According to r²SCAN, Ga0.75Sc0.25N in the flat-layer P6_3/mmc-type hexagonal structure (planarity imposed), 12.5% of cation sites occupied by Y (stress-free, one quasi-random Ga30Sc12Y6N48 cell) (remark: not checked against measurements) has an a-axis length of 3.502 angstrom and a lattice parameter c of 4.659 angstrom. According to r²SCAN, ruthenium metal (P63/mmc) has a unit cell dimension a of 2.708 angstrom and a c of 4.268 angstrom. At the r2SCAN+rVV10 level, polar Pca2₁ HfO2 containing Ba on 3.12% of cation sites together with compensating O-site vacancies on 1.56% of O sites ((001) film at +1% biaxial strain, one quasi-random Hf31BaO63 cell) (remark: not checked against measurements) shows an a-axis length of 5.305 angstrom, a b-axis lattice parameter of 5.069 angstrom and a lattice parameter c of 5.041 angstrom. According to r²SCAN, Zr5CuSb3 (zirconium copper antimonide) (P63/mcm) has a unit cell dimension a of 8.613 angstrom and a c of 5.823 angstrom. In experiments on it, a = 8.526, c = 5.786 Å (Hf5Sn3Cu type). According to LDA, an anatase cell of 12 TiO2 units in which indium replaces 2 of the titanium atoms and 1 oxygen atom is missing (lowest arrangement found, stress-free, space group P1, the ideal anatase cell's axes a ≤ b) (remark: not checked against measurements) has a unit-cell dimension a of 3.736 angstrom, a unit cell parameter b of 3.806 angstrom, a c of 9.912 angstrom, a Vf.u. of 35.23 Å3 and a maximum deviation of the cell angles from 90° of 0.6 deg. According to GGA-PBEsol, wurtzite AlN with Yb on 4.17% of the cation sites (stress-free, one quasi-random Al46Yb2N48 cell) (remark: not checked against measurements) has an a-axis length of 3.139 angstrom and a lattice parameter c of 5.006 angstrom. According to r2SCAN+rVV10, zinc blende Al0.67Sc0.33N with Mg on 2.08% of the cation sites and Ti on 2.08% of the cation sites (stress-free, one quasi-random Al30Sc16TiMgN48 cell) (remark: not checked against measurements) has an a-axis length of 4.542 angstrom. According to r²SCAN, Re3N (rhenium nitride) (P-6m2) has a unit cell dimension a of 2.813 angstrom and a c of 7.131 angstrom. In experiments on Re3N (P-6m2), a = 2.811, c = 7.154 Å. According to GGA-PBEsol, a perovskite SrTiO3 supercell of 4 formula units with 2 Sr replaced by Gd and another 1 Sr removed (lowest arrangement found, stress-free, space group Pm, pseudocubic axes a ≤ b ≤ c) (remark: not checked against measurements) has a unit-cell dimension a of 3.792 angstrom, a unit cell parameter b of 3.833 angstrom, a c of 3.850 angstrom, a Vf.u. of 55.95 Å3, an average cation–anion–cation bond angle between linked octahedra of 154.4 deg and a maximum deviation of the cell angles from 90° of 1.1 deg. According to LDA, zb-GaN with 12.5% of the cations replaced by Zn and 4.17% of the N sites left vacant for charge compensation (stress-free, one quasi-random Ga42Zn6N46 cell) (remark: not checked against measurements) has an a-axis length of 4.483 angstrom. According to LDA, Li and B co-doped wurtzite ZnO (8.33% and 8.33% of cation sites, respectively) (stress-free, one quasi-random Zn40Li4B4O48 cell) (remark: not checked against measurements) has an a-axis length of 3.152 angstrom and a lattice parameter c of 5.047 angstrom. At the r2SCAN+rVV10 level, Al0.75Sc0.25N (wurtzite), Y content 12.5% of cation sites (stress-free, one quasi-random Al30Sc12Y6N48 cell) (remark: not checked against measurements) shows an a-axis length of 3.322 angstrom and a lattice parameter c of 5.028 angstrom.